{"formula": "LiGe2N3", "sg": "Cmc21", "xc": "DFT-r2SCAN", "E_form [eV/atom]": -0.38}
{"formula": "Li5O2F", "sg": "No. 44", "xc": "DFT-r2SCAN", "V/N [Å³/atom]": 8.9}
{"formula": "AgCdInS3 (silver cadmium indium sulfide)", "sg": "No. 1", "case": "compare: mixture", "xc": "DFT-PBEsol", "volume calculated with the PBEsol functional [Å³/atom]": 24.13, "PBEsol formation energy [eV/atom]": -0.488}
{"formula": "Cu2O doped to 10^19.6 cm⁻³ with magnesium, grown at 600 °C in 10^−0.5 bar of hydrogen with the anion chemical potential a fraction 1 of the way from the anion-poor to the anion-rich limit, and subsequently annealed at 550 °C", "xc": "VASP (PBEsol)", "remark": "hydrogen from H2 or its compound with the anion, whichever gives it the lower chemical potential", "log10 of the p-type carrier density in 1/cm³": 20.26, "EA − EV [eV]": 0.145}
{"formula": "hexagonal Gd2O3", "xc": "DFT-r2SCAN", "calculated band gap Eg [eV]": 4.34, "experiment": "Gd2O3 (Ia-3): band gap 5.2 eV"}
{"formula": "C14 LuMg2", "sg": "No. 194", "xc": "DFT-r2SCAN", "V/N [Å³/atom]": 24.7}
{"formula": "Y2Co2I (yttrium cobalt iodide)", "sg": "No. 65", "xc": "DFT-r2SCAN", "maximum on-site magnetic moment [μ_B]": 1.59, "saturation magnetization [T]": 0.00, "absolute value of the spin polarization at EF [%]": 0.0, "energy change from FM to the most stable non-FM ordering [meV per magnetic atom]": -44}
{"formula": "Zr5Ge2Si", "sg": "No. 63", "xc": "DFT-r2SCAN", "V/N [Å³/atom]": 19.7}
{"formula": "intermetallic Pd2ZrAl", "sg": "No. 166", "xc": "DFT-r2SCAN", "magnetic moment [μB per atom]": 0.00}
{"formula": "MgIn2Se4 (magnesium indium selenide)", "sg": "No. 82", "case": "(100) face", "xc": "r2SCAN+rVV10", "semi-local DFT ionization potential (IP) [eV]": 6.93, "depth of the conduction band minimum below the vacuum level in semilocal DFT [eV]": 5.07}
{"formula": "GaAs:Zn (N_Zn = 10^19.5 cm⁻³, T_growth = 550 °C, anion share = 0.3)", "xc": "Our DFT code (r2SCAN)", "remark": "an upper limit", "decimal logarithm of the compensation charge density in cm⁻³": 12}
{"formula": "Heusler TmCu2In", "xc": "DFT-r2SCAN", "remark": "4f levels left out", "calculated band gap Eg [eV]": 0.00}
{"formula": "LaBe3N3", "sg": "Pm-3n", "case": "neutral N vacancy, N-rich", "xc": "DFT-r2SCAN", "ΔEf [eV]": 4.22}
{"formula": "MgOs3B4 (magnesium osmium boride)", "sg": "No. 63", "xc": "DFT-r2SCAN", "magnetic moment [μB per atom]": 0.00}
{"formula": "KSbO2", "sg": "No. 15", "case": "H(i)", "xc": "r2SCAN, against HSE06's band edges", "depth of the donor charge transition level from the CBM [eV]": 0.70, "interstitial hydrogen acceptor energy EA − EV [eV]": 2.23, "deepest defect energy level (above the VBM or below the CBM, whichever is closer) [eV]": 0.70}
{"formula": "MgSn2O5 (magnesium tin oxide)", "sg": "No. 63", "xc": "DFT-HSE06", "calculated minimum direct band gap [eV]": 3.82}
{"formula": "BaGe (barium germanide)", "sg": "No. 63", "xc": "r2SCAN+rVV10", "V/N [Å³/atom]": 32.4, "experiment": "volume 32.45 Å³/atom (diffraction)"}
{"formula": "L10 PtZn(110)", "sg": "No. 123", "xc": "DFT-PBE", "surface energy γ [J m-2]": 1.54}
{"formula": "PbHgF4 (lead mercury fluoride)", "sg": "No. 70", "xc": "DFT-HSE06", "calculated minimum direct band gap [eV]": 4.12}
{"formula": "CrVO5 (chromium vanadium oxide)", "sg": "No. 8", "case": "Vac(O)^{0}", "xc": "DFT-r2SCAN", "vacancy-induced change in total magnetic moment [μ_B]": 2}
{"formula": "LiGaI2 (lithium gallium iodide)", "sg": "No. 11", "xc": "DFT-HSE06", "calculated minimum direct band gap [eV]": 1.82}
{"formula": "intermetallic BaMgSn(001)", "sg": "No. 129", "xc": "DFT-r2SCAN", "WF [eV]": 1.74}
{"formula": "TaVO5 (tantalum vanadium oxide)", "sg": "No. 85", "xc": "DFT-r2SCAN", "E_form [eV/atom]": -2.81}
{"formula": "SnS:Li (N_Li = 10^18.82 cm⁻³, T_growth = 350 °C, anion share = 1)", "xc": "Our DFT code (r2SCAN)", "log10 of the p-type carrier density in 1/cm³": 19.64, "μ − μ_sat [eV]": -0.312}
{"formula": "Lu2Ni2In", "sg": "Cmmm", "xc": "DFT-r2SCAN", "calculated band gap Eg [eV]": 0.00}
{"formula": "hexagonal GaTe", "xc": "r2SCAN+rVV10", "V/N [Å³/atom]": 30.4, "experiment": "GaTe (C2/m): volume 29.94 Å³/atom (diffraction)"}
{"formula": "YAgTe2 (yttrium silver telluride)", "sg": "No. 156", "xc": "DFT-HSE06", "calculated band gap Eg [eV]": 1.79}
{"formula": "CsCl-type IrAl(211)", "xc": "DFT-PBE", "WF [eV]": 4.60}
{"formula": "3R-LaCuO2(01-12)", "xc": "r2SCAN+rVV10", "surface energy γ [J m-2]": 0.73}
{"formula": "CsTa2Se4 (cesium tantalum selenide)", "sg": "No. 187", "case": "(0001) face", "xc": "DFT-PBE", "surface energy γ [J m-2]": 0.19}
{"formula": "Sr6Ni4Ga2O17", "sg": "P-1", "case": "element: O, temperature: 1200, vacancies: 2", "xc": "PET-MAD corrected by r2SCAN+U, by classical dynamics", "base-10 logarithm of the oxygen tracer diffusivity D* (or its upper bound) at 1200 K and 2% vacancies on the O sublattice, by MD using a DFT-corrected machine-learning potential [cm²/s]": -5.89, "base-10 logarithm of the partial ionic conductivity of oxygen at 1200 K with 2% of O sites unoccupied (value or upper bound) [log₁₀ of S/cm]": -0.25, "activation energy for O diffusion with 2% O vacancies from MD with a DFT-corrected potential [eV]": 0.12}
{"formula": "VMo2S4 (vanadium molybdenum sulfide)", "sg": "No. 12", "xc": "DFT-r2SCAN", "maximum on-site magnetic moment [μ_B]": 2.12, "saturation magnetization [T]": 0.00, "energy change from FM to the most stable non-FM ordering [meV per magnetic atom]": -177}